First-principles data

* In2CS (I-42d, #122), uniaxially strained by +4.5% along [110], zero transverse strain: HSE06 calculated Eg (direct) 1.229 eV, optical transition energy (median) 5.633 eV, ΔE vs. the undeformed cell 17.60 meV/atom, uniaxial tensile stress (negative in compression) 5.893 GPa
* CoAg6 (R-3m, #166): LDA calculated bandgap energy 0.00 eV
* ramsdellite titania, (100)-plane biaxial strain: +2%: GW (G₀W₀@r²SCAN) calculated Eg (direct) 4.138 eV; vs experiment: unstrained TiO2 (anatase, I41/amd): smallest direct gap 3.98 eV (experiment quoted from earlier work)
* Cs2TiF2I4 (C2/m), on the lattice of Cs2TiF2Br4: HSEsol calculated bandgap energy 1.38 eV
* MnFe5CoGe (Pm, #6): HSE06 electronic DOS in a window of about ±0.4 eV centered on the Fermi energy 0.295 states/eV per atom, spin polarisation near the Fermi level -14.82 %, highest spin magnetic moment among all atomic sites 3.401 Bohr magnetons
* uranium trisilicide (Pm-3m, #221): HSE06 calculated bandgap energy 0.00 eV; vs experiment: band gap 0 eV (a metal, no gap)
* Nb3Ru (Cmcm, #63), (001)-plane biaxial strain: +3%: r²SCAN+rVV10 electronic DOS in a window of about ±0.2 eV centered on the Fermi energy 0.573 states/eV per atom
* Hf2SnSSe5 (Cm): SCAN+rVV10 V/N 25.4 Å³/atom